compound	space group	system	method	remark	result	measured
tetradecafluoropentacene	P21/c	(010) biaxial strain, ε = -3%	r2SCAN+D3(BJ)	-	theoretical direct band gap 0.625 eV	C22F14 (P21/c): optical gap 1.78 eV (film, spectroscopic ellipsometry)
Mg2CdCl6	C2/m	-	rev-vdW-DF2	-	electron effective mass 0.49 mₑ	-
SiGe3	P3m1	(0001) biaxial strain, ε = +1.5%	DFT (LDA)	-	strain energy per atom 5.735 meV atom⁻¹; mean in-plane stress σ_∥ (positive = tensile) 2.776 GPa	-
Co2NiCu5	C2/m	-	v2-sregTM	-	electronic density of states near the Fermi level (within about 0.2 eV) 0.661 states/eV per atom; spin polarization around the Fermi energy -52.20 %; maximum spin magnetic moment on a single atom 1.774 μB	-
Ag3InSn3Bi	Pmm2	external pressure of 4.5 GPa	SCAN+rVV10	-	electronic density of states near the Fermi level (within about 0.2 eV) 0.330 states/eV per atom	-
In7Te	Fm-3m	+1.6% strain along [111], no Poisson relaxation	DFT (LDA)	doubtful: the k-mesh, or the interpolation on it, may be too coarse	electronic density of states near the Fermi level (within about 0.2 eV) 0.385 states/eV per atom	-
BaSrScFeO6	F-43m	-	DFT (PBEsol)	not the ground state	lowest q = 0 optical phonon frequency ν_opt (minus sign if imaginary) 86.90 1/cm	-
Sc5Sn4	C2/m	-	DFT (r2SCAN)	-	average of the 12 shortest interatomic distances from the Sn site 3.217 Å	-
W2V2STe7	P3m1	(0001) biaxial strain, ε = -2%	hybrid DFT (HSE06)	-	electronic density of states near the Fermi level (within about 0.4 eV) 0.085 states/eV per atom; spin polarization around the Fermi energy 1.28 %; maximum spin magnetic moment on a single atom 1.390 μB	-
AgGa2PSe2	I-4m2	(001) biaxial strain, ε = +0.5%	HSEsol	-	theoretical energy band gap 1.16 eV	-
Sc2CrNi9	P4/mmm	in the unit cell of Sc2CrPt9	PBEsol+DMFT	-	long-time d-shell moment in the paramagnet (maximum over sites) 4.377 μB; largest instantaneous d-shell magnetic moment 4.459 μB	-
MgLi2SiS4	Aem2	-	DFT (PBEsol)	-	theoretical density 2.003 g/cm³; average nearest-neighbor distance ⟨d_NN⟩ 2.198 Å; cell length a 7.991 Å; b lattice parameter 7.404 Å; c lattice constant 10.90 Å	-
Co3Pt2PdNi2	Pmmm	+2.4% strain along [001], no Poisson relaxation	DFT (r2SCAN)	-	net spin moment 1.11 Bohr magnetons per atom	-
C14H12F12I2N2	P-1	external pressure of 6 GPa	rVV10	-	atomic volume 9.3 Å3/atom	C14H12F12I2N2 (P-1) at ambient pressure: volume 12.08 Å³/atom (90 K, diffraction)
Ag2SbGaTe4	Ama2	-	AM05	-	theoretical energy band gap 0.00 eV	-
VPt3Zn2	P4/mmm	(001) biaxial strain, ε = -1.6%	DFT (r2SCAN)	-	electronic density of states near the Fermi level (within about 0.2 eV) 0.475 states/eV per atom; strain energy per atom 7.382 meV atom⁻¹; mean in-plane stress σ_∥ (positive = tensile) -5.416 GPa	-
C4H12CuN2O4	P21/c	external pressure of 0.5 GPa	mTASK	doubtful: the run may have ended in a false, metastable or unconverged electronic or spin state	harmonic mean of the directional hole effective masses 5.755 mₑ; maximum spin magnetic moment on a single atom 0.634 μB	-
ScPd5As	P4/mmm	-	DFT (r2SCAN)	-	cell length a 4.009 Å; c lattice constant 6.975 Å; theoretical density 9.656 g/cm³; average nearest-neighbor distance ⟨d_NN⟩ 2.597 Å	-
AgAuGa2S8	P-1	-	MACE-MPA-0 (machine-learned potential)	-	E_form -0.11 eV atom⁻¹	-
Y4RuNi3	I4/mmm	(001) biaxial strain, ε = -0.75%	SevenNet-0 (machine-learned potential)	-	strain energy per atom 0.952 meV atom⁻¹; mean in-plane stress σ_∥ (positive = tensile) -1.031 GPa	-
lithium metaantimonate	R-3c	-	hybrid DFT (HSE06)	-	theoretical direct band gap 3.890 eV	-
CoPt7Si2	I4/mmm	-	DFT (LDA)	-	net spin moment 0.27 Bohr magnetons per atom	-
Ba2SnIn	Cm	-3% strain applied along the [100] axis	DFT (r2SCAN)	-	cell length a 8.101 Å; b lattice parameter 4.871 Å; c lattice constant 9.804 Å; theoretical density 4.536 g/cm³; average nearest-neighbor distance ⟨d_NN⟩ 3.162 Å; minimum first-shell distance around In 2.894 Å	-
In2Hf2O7	C2/m	-	DFT (PBEsol)	-	E_form -2.59 eV atom⁻¹	-